## BaInBi (Pnma)
r2SCAN+rVV10 results
volume: 37.6 Å³ per atom

## Ba8HfSn7O24 (I4/mmm)
DFT (r2SCAN) results
volume: 14.2 Å³ per atom

## Ti2Ni2In (P4_2/mnm)
DFT (r2SCAN) results
volume: 14.7 Å³ per atom

## Sr8Cu15InO16 (C2/m)
hybrid DFT (HSE06) results
volume: 15.7 Å³ per atom

## ordered CdTe0.25Se0.75 (Pmm2)
hybrid DFT (HSE06) results
volume: 30.5 Å³ per atom

## orthorhombic lutetium chromite
hybrid DFT (HSE06) results
volume: 10.6 Å³ per atom

## W15Mo16Cr (F-43m)
DFT (r2SCAN) results
volume: 15.6 Å³ per atom

## LiSi2As3 (Cc)
r2SCAN+rVV10 results
volume: 21.1 Å³ per atom

## fingerite (Cu11V6O26)
r2SCAN+U+rVV10 results
volume: 11.2 Å³ per atom
experiment: volume = 11.49 Å³/atom (diffraction)

## Pt3TlAs (P4mm)
r2SCAN+rVV10 results
volume: 18.6 Å³ per atom

## Cs3MnCl5 (I4/mcm)
r2SCAN+U+rVV10 results
volume: 33.8 Å³ per atom

## magnesite (magnesium carbonate) (R-3c)
DFT (r2SCAN) results
volume: 9.2 Å³ per atom
experiment: volume = 9.32 Å³/atom (diffraction)

## Tl8ZrTi7W8O40F8 (Cm)
r2SCANh results
volume: 15.2 Å³ per atom

## CsMo2TcS3 (P2_1/m)
DFT (r2SCAN) results
volume: 24.0 Å³ per atom

## EuMn7O12 (Im-3)
DFT (r2SCAN) results
volume: 10.2 Å³ per atom

## Cu15Al4Sn (P4/m)
DFT (r2SCAN) results
volume: 12.5 Å³ per atom

## LaZrSbO6 (P312)
r2SCAN+rVV10 results
volume: 14.4 Å³ per atom

## Cs2LiSbCl6 (Fm-3m)
r2SCAN+rVV10 results
volume: 28.2 Å³ per atom

## SmCoGe2 (Cmcm)
DFT (r2SCAN) results
volume: 18.0 Å³ per atom

## Rb2SnO2 (P-1)
r2SCAN+rVV10 results
volume: 23.9 Å³ per atom
experiment: Rb2SnO2 (P212121): volume = 24.10 Å³/atom (diffraction)

## Hg15Cd16ZnO32 (C2/m)
r2SCANh results
volume: 15.8 Å³ per atom

## α-molybdenum trioxide (Pnma)
r2SCAN+rVV10 results
volume: 12.4 Å³ per atom
experiment: volume = 12.69 Å³/atom (diffraction)

## SnMoO2 (C2/m)
DFT (r2SCAN) results
volume: 14.7 Å³ per atom

## In24ReAs7Se24 (P1)
r2SCAN+rVV10 results
volume: 28.4 Å³ per atom